First-principles data

Crystal & Space group & System & Theory & Result & measured \\
\hline
GeLa2Pd2 & C2/c, No. 15 & compare: mixture & LDA & volume in LDA 21.21 Å³ per atom; formation energy in LDA -0.872 eV per atom & - \\
B12U & Fm-3m, No. 225 & compare: elements & LDA & volume in LDA 7.65 Å³ per atom; formation energy in LDA -0.260 eV per atom; largest moment on an atom in LDA 0.00 μB & volume 8.01 Å³/atom (diffraction), formation enthalpy -103.5 kcal/mol (298 K) \\